When TaRhCu4 [F-43m] is calculated with DFT-PBEsol, the E_f is -0.14 eV/atom. We ran DFT-r2SCAN on KScS2 [P-3m1] and found that its E_f is -2.01 eV/atom. We ran DFT-PBEsol on Ca4ZnHg3As4 [P1] and found that its E_f is -0.73 eV/atom. When Zn3S2Se [Imm2] is calculated with DFT-PBEsol, the E_f is -0.77 eV/atom. We ran DFT-PBEsol on La4Se3O [Pm-3m] and found that its E_f is -2.03 eV/atom. We ran DFT-r2SCAN on CsRbIn2Br6 [Cm] and found that its E_f is -1.52 eV/atom. When Cd3HgMn2Te6 [P3m1] is calculated with WC (remark: not the ground state), the E_f is -0.16 eV/atom. When LaLuNi6Cu4 [P6/mmm] is calculated with N12, the E_f is -0.26 eV/atom. When MgVN2 [R-3m] is calculated with PET-OMAD-S (machine-learned potential), the E_f is -1.14 eV/atom. When RbAsH2 [Imm2] is calculated with RPA@r²SCAN (remark: doubtful: it includes the strain energy of another functional's geometry), the E_f is -0.27 eV/atom. When Au2CuAl [Cmmm] is calculated with DFT-r2SCAN, the E_f is -0.24 eV/atom. When Sr2Ga2Al2TeS7 [Cm] is calculated with PET-MAD-S 1.6 (machine-learned potential), the E_f is -1.46 eV/atom. We ran DFT-PBEsol on Ba3ZnO4 [Cmmm] and found that its E_f is -2.08 eV/atom. We ran DFT-PBEsol on AgCd2AlO4 [I-42m] and found that its E_f is -1.43 eV/atom. When In2Ga3P2Bi3 [R3m] is calculated with DFT-r2SCAN, the E_f is -0.09 eV/atom. When Ba2ZnO3 [Immm] is calculated with MS-PBEl, the E_f is -2.08 eV/atom. We ran DFT-r2SCAN on Mg2CdZnO4 [I-42m] and found that its E_f is -2.11 eV/atom. We ran DFT-PBEsol on Ga2AlBSb4 [P-42m] and found that its E_f is 0.10 eV/atom. When Ir7In [Fm-3m] is calculated with DFT-r2SCAN, the E_f is 0.02 eV/atom. When V4AlC2P [P-6m2] is calculated with DFT-HSE06, the E_f is -0.76 eV/atom. We ran DFT-r2SCAN on TiW2RuN2 [Imm2] and found that its E_f is -0.47 eV/atom. When CdAg3 [P-6m2] is calculated with rSCAN, the E_f is -0.01 eV/atom. We ran WC on Mg2PbZnSe4 [I-42m] and found that its E_f is -0.83 eV/atom. We ran DFT-HSE06 on AgCuCdSiS4 [I-4] and found that its E_f is -0.61 eV/atom. We ran DFT-HSE06 on Cu2GeS3 [P31m] (remark: doubtful: it includes the strain energy of another functional's geometry) and found that its E_f is -0.30 eV/atom. When Cu2GeS3 (Cc) is measured, the formation enthalpy is -213.7 kJ/mol (298 K, EMF with Cu4RbCl3I2 solid electrolyte). When Mg2ZnN2 [I4/mmm] is calculated with rev-vdW-DF2 (remark: doubtful: it includes the strain energy of another functional's geometry), the E_f is -0.59 eV/atom. We ran PET-OMat-S+D3(BJ) (machine-learned potential) on In3Al2P3N2 [R3m] and found that its E_f is -0.20 eV/atom. We ran MACE-MPA-0 (machine-learned potential) on Lu2CuO4 [Cmce] and found that its E_f is -2.74 eV/atom. We ran WC on GeSi4C5 [I-4] (remark: doubtful: it includes the strain energy of another functional's geometry) and found that its E_f is -0.12 eV/atom. We ran PET-OMat-S (machine-learned potential) on BaCaPBr [R-3m] (remark: doubtful: it relaxed to a cell whose proportions differ from the given one's by over 8%) and found that its E_f is -1.57 eV/atom. We ran r²SCAN+D4 on BeHg6Te7 [R3m] (remark: doubtful: it includes the strain energy of another functional's geometry) and found that its E_f is -0.17 eV/atom. When AuIn [I4_1/amd] is calculated with MS2 (remark: doubtful: it includes the strain energy of another functional's geometry), the E_f is -0.11 eV/atom. In the lab, AuIn (phase not stated) shows a formation enthalpy of -10.8 kcal/mol (298.15 K).